KAgFe2O4 (#164); r²SCAN+U; atomic volume 12.5 Å3/atom
FeSnF7 (#36); GGA-PBE; magnetization M 0.00 μB/atom
YAs2P3 (#11); r²SCAN; D_calc 4.16 g cm⁻³; signed distance to the hull of all other phases (positive above) 115 meV/atom; atomisation energy per atom 3.86 eV/atom
ordered Hf0.5Ti0.5O2 (#13); PET-OMAD, Reuss's bound at 300 K (on a structure that the potential relaxed and DFT didn't); Reuss bulk modulus at room temperature from a machine-learning interatomic potential 174 GPa; vs experiment: Hf0.5Ti0.5O2 (columbite-type (alpha-PbO2), disordered cations, Pbcn): bulk modulus = 147 GPa (ceramic, 300 K, high-pressure x-ray diffraction)
Al3HTe4 (#5), no spin; HSE; theoretical minimum direct band gap 1.63 eV; D_calc 3.99 g cm⁻³
TlBiTe2 (R-3m), start: r²SCAN; G₀W₀@r²SCAN; minimum direct G0W0 band gap (r2SCAN starting point) 0.77 eV; smallest vertical gap minus band gap by single-shot GW on r2SCAN orbitals 0.00 eV
KBF2(OH)2 (#43); r²SCAN+rVV10; formation energy -2.26 eV/atom
Sc3RuC4 (#71); r²SCAN; D_calc 5.12 g cm⁻³; signed distance to the hull of all other phases (positive above) -93 meV/atom; atomisation energy per atom 6.69 eV/atom; density of states at the Fermi level 0.32 per eV per atom
KTa2Se6 (#71); r²SCAN+rVV10; D_calc 6.98 g cm⁻³; signed distance to the hull of all other phases (positive above) 145 meV/atom; atomisation energy per atom 4.55 eV/atom; density of states at the Fermi level 0.29 per eV per atom
TiCoH4 (P4/nmm); r²SCAN; formation energy -0.19 eV/atom
Ir2Cu (#187); r²SCAN; magnetization M 0.00 μB/atom
AgTaS3 (#31); r²SCAN; atomic volume 18.4 Å3/atom; vs experiment: AgTaS3 (Cmc21): volume = 18.39 Å³/atom (diffraction)
Mn3Os (#63); r²SCAN; D_calc 10.72 g cm⁻³; atomisation energy per atom 4.52 eV/atom; density of states at the Fermi level 0.703 per eV per atom
PbCO3 (#167); HSE; theoretical minimum direct band gap 5.03 eV; vs experiment: PbCO3 (Pnma): band gap = 4.4 eV
CsLiWO4 (#8); r²SCAN; magnetization M 0.00 μB/atom
Sr4V3O9 (Immm); GGA-PBE; B_0 128 GPa
K2SnSeS (#62); r²SCAN+rVV10; magnetization M 0.00 μB/atom
RbFeTe2 (#15); r²SCAN+rVV10; largest atomic magnetic moment 3.33 μ_B; J_s 0.00 T; ferromagnetic stabilization energy relative to the lowest competing magnetic order -366 meV per magnetic atom
LuHgF3 (Pm-3m); r²SCAN+rVV10; atomic volume 16.5 Å3/atom
PtAc6I10 (#2); r²SCAN+rVV10; formation energy -1.59 eV/atom
La4C2Cl5 (#71); r²SCAN+rVV10; formation energy -2.03 eV/atom
NaMnF3 (#62); GGA-PBE; D_calc 3.40 g cm⁻³; signed distance to the hull of all other phases (positive above) -12 meV/atom; atomisation energy per atom 4.20 eV/atom; vs experiment: density = 3.508 g/cm³ (X-ray density)
Sr2NiFeO6 (#123); r²SCAN; D_calc 5.82 g cm⁻³; signed distance to the hull of all other phases (positive above) 77 meV/atom; atomisation energy per atom 5.04 eV/atom; density of states at the Fermi level 0.28 per eV per atom
AgPdF3 (R-3c); r²SCAN; largest atomic magnetic moment 1.29 μ_B; J_s 0.00 T; ferromagnetic stabilization energy relative to the lowest competing magnetic order -183 meV per magnetic atom
HoAgF4 (I41/amd); r²SCAN; D_calc 6.93 g cm⁻³; signed distance to the hull of all other phases (positive above) 47 meV/atom
KFeF3 (#221); r²SCAN; D_calc 3.65 g cm⁻³; signed distance to the hull of all other phases (positive above) 16 meV/atom; atomisation energy per atom 4.31 eV/atom
Li3AuS2 (Ibam); HSEsol; magnetization M 0.00 μB/atom
BeSiN2 (#26); r²SCANh; atomic volume 8.2 Å3/atom; vs experiment: BeSiN2 (Pna21): volume = 8.36 Å³/atom (diffraction)
Ir10B (#156); r²SCAN; B_0 367 GPa
TiV2O7 (P21/m); r²SCAN+rVV10; formation energy -2.69 eV/atom
Co3Mn7O16 (#6); r²SCAN+U; D_calc 5.13 g cm⁻³
Cs2YInBr6 (#225); r²SCAN+rVV10; atomic volume 40.1 Å3/atom